Calculated properties

[r²SCAN] DyCdGa (space group P-62m): mean atomic volume = 21.8 A^3/atom
[r²SCAN+U] CsFeF3 (space group C2/c): mean atomic volume = 16.3 A^3/atom; vs measured: CsFeF3 (P63/mmc): volume = 16.31 Å³/atom (diffraction)
[r²SCAN+rVV10] Pb3(BO3)2 (space group C2/m): mean atomic volume = 14.8 A^3/atom
[r²SCANh] chalcopyrite NaPN2 (space group I-42d): mean atomic volume = 10.7 A^3/atom; vs measured: volume = 10.78 Å³/atom (diffraction)
[r²SCAN] La4ZrN4 (space group R-3m): mean atomic volume = 19.0 A^3/atom
[r²SCAN+rVV10] CuAlSnS4 (space group P4122): mean atomic volume = 18.8 A^3/atom
[r²SCAN] Sc2TiN3 (space group Immm): mean atomic volume = 10.6 A^3/atom
[r²SCAN+rVV10] V5GaC2 (space group P6_3/mmc): mean atomic volume = 11.6 A^3/atom
[r²SCAN+U] Pr2CuFeO6 (space group P21/c): mean atomic volume = 11.7 A^3/atom
[r²SCAN+rVV10] Pm4HgS2 (space group P6_3/mmc): mean atomic volume = 27.3 A^3/atom
[HSE06] α-lithium aluminum hexahydride: mean atomic volume = 8.6 A^3/atom; vs measured: volume = 8.94 Å³/atom (diffraction)
[r²SCAN] Ba3Lu2O5Te (space group P4/mmm): mean atomic volume = 20.4 A^3/atom
[r²SCAN] Zr3CuC (space group Cmcm): mean atomic volume = 17.2 A^3/atom
[r²SCAN+rVV10] Ag2CdSiS4 (space group Pc): mean atomic volume = 21.9 A^3/atom
[r²SCAN+U] K2CrO3 (space group Cmc2_1): mean atomic volume = 18.2 A^3/atom
[r²SCAN+rVV10] Cd3Te2Se (space group Cc): mean atomic volume = 32.4 A^3/atom